Simulation summary

Compound; Symmetry; Case; Functional; Remark; Result; measured
CsRbLa2O4; P-6m2, no. 187; V_O[0] (site 1 of 2), 32-atom cell; DD-r2SCANH; -; "calculated widest band gap in the vicinity of the Fermi level 3.831 eV; calculated electronic gap between occupied and empty levels 1.329 eV; M_tot per cell 0.000 μB; largest local spin magnetic moment μ_spin 0.001 μB"; -
Cd5ZnS6; Pm; neutral Cd vacancy (site 2 of 5), 24-atom cell; HSE06 hybrid DFT; -; "calculated widest band gap in the vicinity of the Fermi level 1.689 eV; calculated electronic gap between occupied and empty levels 0.000 eV; M_tot per cell 2 μB; largest local spin magnetic moment μ_spin 0.341 μB"; -
TlTaF6; Fm-3m, no. 225; Hf_Ta, 1 in 4; HSE06 hybrid DFT; doubtful: the moment doesn't fit the electron count, so bands are partly filled on this k-mesh; "calculated widest band gap in the vicinity of the Fermi level 4.730 eV; calculated electronic gap between occupied and empty levels 0.000 eV; M_tot per cell 0.750 μB; largest local spin magnetic moment μ_spin 0.152 μB"; -
Al2NP; Cm, no. 8; -; r2SCAN meta-GGA; -; "calculated widest band gap in the vicinity of the Fermi level 0.535 eV; calculated electronic gap between occupied and empty levels 0.535 eV"; -
GeFCl; P1; neutral Cl vacancy (2-fold site), 36-atom cell; r2SCANh; doubtful; calculated widest band gap in the vicinity of the Fermi level 1.864 eV; -
wurtzite-derived Mg2PN3; -; Se_N (next to 2 P), 1 in 18; HSE06 hybrid DFT; -; "calculated widest band gap in the vicinity of the Fermi level 2.887 eV; calculated electronic gap between occupied and empty levels 1.051 eV; M_tot per cell 1 μB; largest local spin magnetic moment μ_spin 0.090 μB"; undoped Mg2PN3 (Cmc21): band gap 5.3 eV (powder, N K-edge X-ray emission and absorption spectroscopy)
MgZrTa2O8; P2, no. 3; F_O (site 2 of 4), 1 in 16; optB88-vdW; -; "calculated widest band gap in the vicinity of the Fermi level 3.379 eV; calculated electronic gap between occupied and empty levels 0.202 eV"; -
FrCuCl3; C2/c; neutral Cu vacancy, 30-atom cell; HSEsol; -; "calculated widest band gap in the vicinity of the Fermi level 2.880 eV; calculated electronic gap between occupied and empty levels 1.145 eV; M_tot per cell 3 μB; largest local spin magnetic moment μ_spin 0.630 μB"; -
Na2Ga2SSe3; C2, no. 5; V_Ga[0], 48-atom cell; PBEsol+D3; -; "calculated widest band gap in the vicinity of the Fermi level 1.484 eV; calculated electronic gap between occupied and empty levels 0.158 eV"; -
Mo2VSe2Te4; P3m1; As substituting for Se (site 1 of 2), 1 in 8; PBE0; -; "calculated widest band gap in the vicinity of the Fermi level 0.623 eV; calculated electronic gap between occupied and empty levels 0.623 eV; M_tot per cell 3 μB; largest local spin magnetic moment μ_spin 1.295 μB"; -
gamma-nickel orthosilicate; -; -; DSH; -; "calculated widest band gap in the vicinity of the Fermi level 5.896 eV; calculated electronic gap between occupied and empty levels 5.896 eV; largest local spin magnetic moment μ_spin 1.831 μB"; Ni2SiO4 (Pnma): ordered moment 2.08 μB (for Ni, 2 K, neutron powder diffraction)
wolframite-type magnesium molybdate; P2/c, no. 13; Ga_Mg, 1 in 4; HSE06 hybrid DFT; -; "calculated widest band gap in the vicinity of the Fermi level 2.669 eV; calculated electronic gap between occupied and empty levels 0.796 eV; M_tot per cell 1 μB; largest local spin magnetic moment μ_spin 0.718 μB"; undoped MgMoO4 (C2/m): band gap 4.97 eV (single crystal, optical absorption edge)